Calculated properties

compound  symmetry  case  method  remark  result  experiment
Ti2AlN  P63/mmc  +1% biaxial strain in the (0001) plane  MS-B86bl  -  electronic density of states near the Fermi level (within about 0.2 eV) 0.448 states/eV per atom; total energy per atom referenced to zero strain 2.572 meV/atom; mean in-plane normal stress in the tension-positive convention 3.191 GPa  -
LiCaP  P63/mmc  -  PBEsol+D3  -  elastic constant C13 27.10 GPa; elastic constant C33 77.90 GPa; elastic constant C44 51.20 GPa; νH 0.162; speed of sound (longitudinal, polycrystalline) 7.063 km/s; polycrystalline transverse sound velocity 4.484 km/s  -
Al6N2PAs3  P3m1  -  r2SCAN  -  average volume per atom 18 A^3/atom  -
Nb5Ni  Cmmm  (001) in-plane biaxial strain of -2%  MACE-MPA-0 (machine-learned potential)  without LO-TO splitting  highest optical phonon frequency at Γ 220 cm^-1  -
Ga2Te5  I4/m  [100] axis strained by +2.25%, remaining dimensions unchanged  LDA  -  lowest zone-center optical phonon frequency (negative if imaginary) 61.52 cm^-1  -
Au2CuAl3  P-3m1  -  PBEsol  -  ρ 9.800 g/cm^3; average nearest-neighbor distance 2.634 Å; length of lattice vector a 4.346 Å; lattice constant c 5.577 Å; average nearest-neighbor distance at the 8-coordinate Au site 2.704 Å  -
ordered Mg0.6Zn0.4Te  I-4m2  -  LDA  -  average volume per atom 31 A^3/atom  -
SrPt3Ga2  P6/mmm  -  LDA  -  formation energy from the elements -0.9 eV per atom  -
ZrAuCuIn  F-43m  -  LDA+SOC  -  electronic density of states near the Fermi level (within about 0.2 eV) 0.354 states/eV per atom; average Fermi velocity 6.382 10⁵ m/s  -
HfMoN2  P-6  -  PBEsol+DMFT  -  long-time d-shell moment in the paramagnet (maximum over sites) 0.092 μ_B; maximum instantaneous local moment of a d shell 1.739 μ_B; quasiparticle mass enhancement 1.102  -
ordered Mg0.5Hg0.25Zn0.25Se  I-42m  -  HSE06  -  calculated energy gap 2.1 eV  -
Ba4Zr3PbO12  Im-3m  uniaxial strain ε = +1.6% along [111]  SevenNet-l3i5 (machine-learned potential)  -  average volume per atom 16 A^3/atom  -
GeSi2  Imma  (001) in-plane biaxial strain of -3%  r2SCAN  -  calculated energy gap 0.3 eV  -
LiNbOsSn  F-43m  -  SCAN  -  me* 0.38 m0  -
PtGe  C2/m  at p = 2 GPa  r2SCAN  -  ρ 12.43 g/cm^3; average nearest-neighbor distance 2.417 Å; average nearest-neighbor distance at the 4-coordinate Pt site 2.535 Å  -
LaTeO3F  P-1  -  r2SCAN  -  orientationally averaged electronic relative permittivity εr,∞ 3.072; orientationally averaged refractive index in the long-wavelength limit 1.753  -
ordered Hg0.4Cd0.6S0.4Te0.6  Imm2  fixed Hg2Zn3S2Te3 cell  PBEsol  -  lowest zone-center optical phonon frequency (negative if imaginary) -28.17 cm^-1  -
Cs2InScS4  P-3m1  -  LDA  -  me* 0.71 m0  -
ordered RbBr0.2I0.8  I4/mmm  -  PBEsol  -  average volume per atom 47 A^3/atom  -
InTaO4  Cmmm  uniaxial strain ε = +2% along [100]  PBEsol  without LO-TO splitting  highest optical phonon frequency at Γ 768 cm^-1  unstrained InTaO4 (P2/c): highest zone-centre phonon = 829 cm⁻¹ (powder, Raman scattering)
ScHfSbO6  P312  -  PBEsol  -  formation energy from the elements -2.7 eV per atom  -
CsRbHCl  R3m  (0001) in-plane biaxial strain of +1.6%  LC-ωPBE  -  calculated energy gap 9.4 eV  -
ordered Cd0.4Hg0.4Zn0.2Se  R3m  -  mBEEF  -  calculated energy gap 0.2 eV  -
AuAlSnS4  I-4  on the lattice of AgAlSnS4  PBEsol  -  lowest zone-center optical phonon frequency (negative if imaginary) 22.68 cm^-1  -